First-principles data

LiRhSi2O6 (space group R3) by GW (G0W0@HSE06) -> theoretical band gap 5.58 eV
TlSiP (space group R3m) by DFT-HSE06 -> theoretical band gap 0.47 eV
HfTiGe (space group P-62m), +2% uniaxial strain along [11-20] by DFT (LDA) -> theoretical band gap 0.00 eV
Fe₂Co₃PtNi₂ (space group Pmm2) by DFT-HSE06 (remark: doubtful: it relaxed to a cell whose proportions differ from the given one's by over 8%) -> theoretical band gap 0.00 eV
AlB₂N₃ (space group P6₃mc) by sX-LDA -> theoretical band gap 4.96 eV
ScGe2 (space group Cmcm), -0.8% biaxial strain in the (001) plane by DFT-HSE06 -> theoretical band gap 0.00 eV [measured: unstrained ScGe2 (Cmcm): band gap 0 eV (a metal, no gap)]
C₃H₂₀N₄Se₁₀ (space group Fmm2) by HSE06+D3(BJ) -> theoretical band gap 1.95 eV
Au₃AgIn₃Sb₂ (space group C222₁) by DFT-r2SCAN -> theoretical band gap 0.00 eV
Cu2CdSnSeTe3 (space group Cm), -3% uniaxial strain along [100] by DFT (LDA) -> theoretical band gap 0.00 eV
NaCl-type cobalt mononitride by HSE12s (remark: doubtful) -> theoretical band gap 0.47 eV
2H-tungsten(IV) sulfide (space group P6₃/mmc), shear strain of +2.4% between the [11̄00] and [0001] directions by rMGGAC -> theoretical band gap 1.29 eV [measured: unstrained WS2 (2H, P63/mmc): band gap 1.35 eV]
ordered Hg₀.₅Zn₀.₅Te (space group P3m1) by DFT-HSE06 -> theoretical band gap 0.90 eV
Ti₆CoCu (space group I4/mmm) by r2SCAN-L -> theoretical band gap 0.00 eV
Ca₂Mg₂SiGe (space group Cm) by DFT-PBEsol -> theoretical band gap 0.00 eV
CF₄ (perfluoromethane) (space group Cmc2₁) by HSE06+D3 -> theoretical band gap 11.73 eV
CmSe₂ (space group Fm3̄m) by HSE03 -> theoretical band gap 0.00 eV
Sn2SSe, sheet by DFT (LDA) -> theoretical band gap 0.90 eV
zinc gallium oxide spinel by evGW0@r2SCAN -> theoretical band gap 4.93 eV
LuTeSe₂O (space group P4/nmm) by DFT-PBEsol -> theoretical band gap 0.00 eV
Y₂Nb₂SiO₉ (space group C2/m) by DFT-HSE06 -> theoretical band gap 1.10 eV
NiAu2CuIn2 (space group P3m1) by DFT-HSE06 -> theoretical band gap 0.00 eV
Ba₆HfSn₃O₁₄ (space group Amm2) by mBJ -> theoretical band gap 4.15 eV
BAlPSb (space group Pmm2) by DFT-HSE06 -> theoretical band gap 0.00 eV
Co₄AgAl₅ (space group P4/mmm) by HSE03 -> theoretical band gap 0.00 eV
InI (indium monoiodide) (space group Fm3̄m) by DFT-HSE06 -> theoretical band gap 1.84 eV
Na4Si3Ge (space group Pmm2) by DFT-HSE06 -> theoretical band gap 0.00 eV
rutile magnesium difluoride (space group P4₂/mnm), -3% (001) biaxial strain by GW (G0W0@PBE) -> theoretical band gap 11.74 eV [measured: unstrained MgF2 (P42/mnm): band gap 12.4 eV (reflectance)]
AgSbSe (space group Pnma) by optB88-vdW -> theoretical band gap 0.00 eV
BaSrLaTaO6 (space group Cm), +1.5% uniaxial strain along [001] by AM05 -> theoretical band gap 3.60 eV
Nb₂MoReSe₈ (space group P3m1), -3% (0001) biaxial strain by DFT-HSE06 -> theoretical band gap 0.00 eV
HfZrSiO₆ (space group I4mm), using the HfZrTiO₆ cell parameters by DFT-HSE06 -> theoretical band gap 1.58 eV
LiSc₄Ir₂ (space group R3̄m) by HISS (remark: doubtful: it relaxed to a cell whose proportions differ from the given one's by over 8%) -> theoretical band gap 0.00 eV